Computed values

cervantite (diantimony tetroxide) was studied in RPBE, where its formation energy per atom equals -1.14 eV atom⁻¹. In experiments on it, the formation enthalpy is -214 kcal/mol for Sb2O4 (orthorhombic, 298 K).
Within r2SCAN+D4, K2AgIn3Se6 [C2/c] is found to have a computed E_g^dir of 1.60 eV.
Within r2SCAN+rVV10, corrected for spin-orbit coupling, Heusler Pd2ZrSn is found to have a formation energy per atom of -0.77 eV atom⁻¹.
Within PBE0, rutile-type manganese(II) fluoride is found to have a cell parameter a of 4.899 Å and a c of 3.310 Å. As measured, it has a = 4.87, c = 3.31 Å (tetragonal).
BaLa2In2S7 [Pbam] was studied in BLYP, where its computed E_g^dir equals 1.30 eV.
rock-salt ytterbium monoselenide [Fm-3m] was studied in optB86b-vdW, where its formation energy per atom equals -2.00 eV atom⁻¹. As measured, it has a formation enthalpy of -443.9 kJ/mol, or -2.3 eV/atom (298 K, mean of second and third law, EuSe thermal functions used, Knudsen weight loss).
iron aluminate spinel was studied in HSEsol, where its formation energy per atom equals -2.80 eV atom⁻¹. Experiment gives it a formation enthalpy of -470 kcal/mol, or -2.91 eV/atom (298 K).
Within r2SCAN+D3, 3C-silicon carbide [F-43m] is found to have a compressional wave velocity v_p of 12.5 km/s, a transverse sound velocity v_t of 7.95 km/s and a Debye temp. of 1186 K. In experiments on SiC (F-43m), the longitudinal speed of sound is 11.2 km/s (cubic) and the Debye temperature is 1200 K (3C). In experiments on SiC (phase not stated), the transverse speed of sound is 7.54 km/s (ceramic, armour-grade tile, density 3.152 g/cm3, ultrasonic).
Within DD-r2SCANH with spin-orbit coupling, PbCuAsS3 [Pmn21] (on the r2SCAN structure) is found to have a computed E_gap of 1.29 eV. When it is measured, the band gap is 1.31 eV (orthorhombic).
Within r2SCAN0, cerium tetraboride [P4/mbm] is found to have a m_spin(Ce) of 0.94 Bohr magnetons.
Within RPBE, rock-salt yttrium nitride [Fm-3m] is found to have a mean atomic volume of 15.1 A^3/atom. In the lab, YN (Fm-3m) shows a volume of 14.50 Å³/atom (diffraction).
C54 titanium disilicide was studied in revPBE, where its cell parameter a equals 4.829 Å, its lattice parameter b equals 8.310 Å and its c equals 8.593 Å. Experimentally, it has a = 4.8, b = 8.27, c = 8.55 Å (quoted from Rosenkranz and Frommeyer, on the paper's own axes).
Within r²SCAN, Hf5Sn3 [P6_3/mcm] is found to have a cell parameter a of 8.399 Å and a c of 5.701 Å. As measured, Hf5Sn3 (P63/mcm) has a = 8.391, c = 5.823 Å (diffraction).
W [Im-3m] was studied in revPBE+D3, where its bulk modulus equals 328 GPa. Experimentally, it has a bulk modulus of 308 GPa (bcc).
Within r2SCAN+D4, Eu3In2P4 [Pnnm] is found to have a mean atomic volume of 24.9 A^3/atom. In the lab, it shows a volume of 25.59 Å³/atom (90 K, diffraction).
magnesium ferrite [Imma] was studied in PBEsol, at 300 K with vibrations, on the crystal relaxed again in that, where its mean atomic volume equals 10.3 A^3/atom. As measured, MgFe2O4 (P4122) has a volume of 9.98 Å³/atom (diffraction).
alpha-terbium was studied in HSEsol, where its mean atomic volume equals 32.2 A^3/atom. Experimentally, it has a volume of 32.13 Å³/atom (diffraction).
Within B3LYP, zinc-blende copper(I) bromide is found to have a C33 of 45.1 GPa, a C44 of 18.2 GPa and a C66 of 18.2 GPa. In experiments on it, the C44 is 14.7 GPa.
NaSi3BO8 [P-1] was studied in B3LYP, where its C33 equals 114 GPa, its C44 equals 60.9 GPa and its C66 equals 38.5 GPa.
fluorite calcium fluoride was studied in PBE, where its zone-center TO phonon frequency equals 228 cm^-1. As measured, it has a zone-centre TO phonon of 257 cm⁻¹ (fluorite).
bcc sodium was studied in revPBE+D3, where its isotropic shear modulus equals 3.45 GPa, its E_iso equals 9.15 GPa, its orientation-averaged Poisson's ratio equals 0.327, its C11 equals 10.2 GPa, its C12 equals 8.1 GPa and its C13 equals 8.1 GPa. As measured, it has a shear modulus of 2.53 GPa (bcc, 298 K), a Young's modulus of 6.8 GPa (bcc, 298 K), a Poisson's ratio of 0.315 (bcc, 90 K), a C11 of 7.3 GPa (cubic, single crystal, 298 K, adiabatic) and a C12 of 6.47 GPa (bcc, single crystal, 299 K).
Within r²SCAN, pyrite-type zinc disulfide is found to have a mean atomic volume of 17.5 A^3/atom.
YGa2 [P6/mmm] was studied in vdW-DF3-opt2, where its cell parameter a equals 4.191 Å and its c equals 4.066 Å. Experimentally, it has a = 4.211, c = 4.112 Å (diffraction).
Within r²SCAN, Cs2Ba3(P2O7)2 [P2_12_12_1] is found to have a cell parameter a of 9.017 Å, a lattice parameter b of 9.641 Å and a c of 18.807 Å. As measured, it has a = 9.017, b = 9.606, c = 18.689 Å (296 K, diffraction, on the paper's own axes).